Computed values

Ca<sub>3</sub>Zr<sub>2</sub>O<sub>7</sub> (Cmc2<sub>1</sub>, #36) was studied in an optimally tuned hybrid (PBE-based), where its optimally tuned short-range exact-exchange fraction equals 27.0 % and its second central moment of the Wannier function used in the tuning procedure equals 1.15 Å².

Within HSE, AgZn<sub>2</sub>InPo<sub>4</sub> (I-42m, #121) (remark: without spin-orbit coupling) is found to have a calculated band-gap energy of 0.1 eV.

Within r²SCAN+U, the (001) surface plane of Ba<sub>8</sub>Ca<sub>8</sub>CrMo<sub>7</sub>F<sub>56</sub> (P1, #1) is found to have a surface formation energy of 0.5 J m⁻².

The (101) surface plane of SrPtSn (Pnma, #62) was studied in r²SCAN, where its ΔE<sub>ads</sub> of undissociated N<sub>2</sub> at the r²SCAN level equals -0.18 eV.

Within r²SCAN, NbSn (Pnma, #62) is found to have a mass density of 8.12 g cm⁻³, an E<sub>compound</sub> − E<sub>competing</sub> phases of 222 meV/atom, a cohesive energy of 4.79 eV atom⁻¹ and a N(E<sub>F</sub>) of 0.70 per eV per atom.

Within r²SCAN, the (110) surface of In5As3Se3 (Cm) (remark: may be polar) is found to have a surface formation energy of 0.6 J m⁻².

Cu<sub>2</sub>ZnSiTe<sub>2</sub>S<sub>2</sub> (C2, #5) (carriers: holes) was studied in HSE06 with spin-orbit coupling where it matters, averaged at 300 K, over all directions, where its average effective mass of holes with the HSE06 hybrid functional equals 0.47 mₑ.

Within r²SCAN+rVV10, the (100) surface plane of Sr<sub>2</sub>PdCu (P2<sub>1</sub>/m, #11) is found to have a surface formation energy of 0.5 J m⁻².

DyCuOSe (P4/nmm, #129) was studied in DD-r²SCANH (remark: 4f levels left out), where its DD-r²SCANH direct–fundamental gap difference E<sub>g</sub>,dir − E<sub>g</sub> equals 0.00 eV.

LaTa<sub>3</sub>O<sub>9</sub> (Cmcm, #63) was studied in r²SCAN+rVV10, where its mass density equals 7.90 g cm⁻³ and its cohesive energy equals 7.49 eV atom⁻¹.

As measured, FeSn (hexagonal kagome (alternating Fe3Sn and Sn2 layers), P6/mmm) has a work function of 4.1 eV (film, (0001) face, secondary electron cut-off photoemission). The (0001) surface plane of kagome iron monostannide was studied in r²SCAN, where its work function equals 4.7 eV.

Within r²SCAN+rVV10, CaGa2I6 (R-3) is found to have a cell volume per atom of 40 Å3/atom.